HSE06 hybrid DFT gives Ag7Zr6F31 in R-3 (-0.5% uniaxial strain along [11-20]) a volume per atom of 12.8 A^3/atom. As measured, unstrained Ag7Zr6F31 (R-3) has a volume of 12.61 Å³/atom (diffraction). PET-OMAD-S (machine-learned potential) gives W9Nb2 in C2/m a volume per atom of 16.0 A^3/atom. MACE-MPA-0 (machine-learned potential) gives tetragonal Ti8In in No. 139 a volume per atom of 17.8 A^3/atom. BEEF-vdW gives monoclinic Ge6Se5Te in No. 12 a volume per atom of 25.0 A^3/atom. r2SCAN meta-GGA gives hexagonal Mg7P3 in No. 186 a volume per atom of 19.6 A^3/atom. DFT (PBEsol) predicts that hexagonal YbAu2 in No. 191 has a volume per atom of 20.5 A^3/atom. When YbAu2 (I4/mmm) is measured, the volume is 19.53 Å³/atom (diffraction). rev-vdW-DF2 gives monoclinic W2ReSSe5 in No. 8 a volume per atom of 19.9 A^3/atom. PET-MAD-S 1.6 (machine-learned potential) gives orthorhombic Zr2NiSi in No. 51 a volume per atom of 17.2 A^3/atom. SevenNet-l3i5 (machine-learned potential) gives orthorhombic TaNbPt in No. 69 (remark: doubtful: it relaxed to a cell whose proportions differ from the given one's by over 8%) a volume per atom of 18.2 A^3/atom. DFT (PBEsol) predicts that monoclinic EuTaS4 in No. 15 has a volume per atom of 21.6 A^3/atom. TM predicts that Ge2Si in I4/mmm (started as I4/mmm) has a volume per atom of 18.5 A^3/atom. DFT (PBEsol) gives TiCo2Sn in P4/mmm (-1% biaxial strain in the (001) plane) a volume per atom of 13.6 A^3/atom. Experimentally, unstrained TiCo2Sn (Fm-3m) has a volume of 14.02 Å³/atom (diffraction). r2SCAN meta-GGA gives tetragonal CuGa2PSe2 in No. 119 a volume per atom of 21.3 A^3/atom. PET-OMat-S (machine-learned potential) gives tetragonal Nb8Ti in No. 139 (-1.2% biaxial strain in the (100) plane) a volume per atom of 18.0 A^3/atom. DFT (PBEsol) gives Co3Fe2Pt in P3m1 a volume per atom of 11.8 A^3/atom. TM gives hexagonal CsGdO2 in No. 194 (+4.5% biaxial strain in the (0001) plane) a volume per atom of 20.1 A^3/atom.